Calculated properties

Within r²SCAN, the (103) face of tetragonal Ir3 Si1 in I4/mcm, #140 is found to have a WF of 5.0 eV.

Within r²SCAN+rVV10, cubic iron mononitride in F-43m, #216 is found to have a maximum local moment m_max of 3.15 μ_B, a Js of 0.00 T and a ferromagnetic stabilization energy relative to the lowest competing magnetic order of -225 meV per magnetic atom.

Within the RPA on formation and cohesion (on r²SCAN's orbitals), monoclinic O8 Sn1 Ti3 in P2, #3 (remark: from hcp Ti and white Sn) is found to have a RPA energy of formation ΔEf of -2.87 eV per atom.

Within HSE, CoOF in P21 is found to have a HSE06 mean altermagnetic band splitting of 0.0377 eV.

Sr2MgWO6 in I4/m was studied in HSE, where its theoretical VBM–CBM gap equals 4.5 eV. In experiments on it, the optical gap is 3.6 eV (at room temperature, from the onset of optical absorption).

Within HSE, cubic ordered GaAs0.75P0.25 in P-43m, #215 is found to have a theoretical VBM–CBM gap of 1.8 eV. In experiments on GaAs0.75P0.25 (alloy, F-43m), the band gap is 1.72 eV (film, photoluminescence).

The (100) surface of C15 HfCo2 in Fd-3m was studied in r²SCAN, where its surface formation energy equals 2.6 J m⁻².

orthorhombic Nb1 P1 Zr1 in Pnma, #62 was studied in r²SCAN, where its total magnetic moment per atom equals 0.0 Bohr magnetons per atom.

Within r²SCAN, Ba3Nb5O15 in P4/mbm is found to have a theoretical VBM–CBM gap of 0.0 eV.

Within r²SCAN, the (001) face of tetragonal K1 Li1 S1 in P4/nmm, #129 is found to have an ionisation energy of 2.8 eV.

Ge2V2O7 in C2/c was studied in r²SCAN+DMFT at 600 K, where its spectral weight on magnetic ions normalised to the total at the poorer edge of the DMFT energy gap, assigned 0 if there is no gap or a broad band sets it equals 84 %.

TiRe3 in Immm was studied in r²SCAN, where its modulus of elasticity in shear equals 156 GPa and its Young modulus equals 402 GPa.